Calculated properties

monoclinic aluminium niobate by SevenNet-l3i5 (machine-learned potential) => min. optical phonon freq. at Γ (imag. as negative) 111.0 cm⁻¹
Ge2HfSi (Pm, #6) by r2SCAN+SOC => DOS within ~0.2 eV of EF 0.536 states/eV per atom, mean carrier speed at the Fermi energy 4.359 10⁵ m/s
bismuth nickelate (R3c, #161) by SCAN => calculated electronic band gap 0.00 eV; vs experiment: BiNiO3 (triclinic distorted perovskite, P-1): band gap = 1.1 eV (powder, soft X-ray emission and absorption)
GeSSe3Sn (P3m1, #156) by PET-MAD-S 1.6+D3(BJ) (machine-learned potential) => incompressibility 39 GPa
Sn3PO4F3 (R3) by MACE-MPA-0 (machine-learned potential) => volume 18.7 A^3/atom; vs experiment: volume = 17.34 Å³/atom (diffraction)
In2SSe2 (P-6m2, #187) by GGA-PBE => calculated electronic band gap 0.00 eV
LiCdPtSn (F-43m) by r²SCAN => DOS within ~0.2 eV of EF 0.262 states/eV per atom, mean carrier speed at the Fermi energy 10.10 10⁵ m/s, G_VRH 29.32 GPa, isotropic Young's modulus in the Voigt–Reuss–Hill (VRH) scheme 79.91 GPa, elastic stiffness c11 111.3 GPa, elastic stiffness c12 90.01 GPa
TaZr (P-3m1, #164) by PET-OMAD-S (machine-learned potential) => formation energy from the elements 0.20 eV atom⁻¹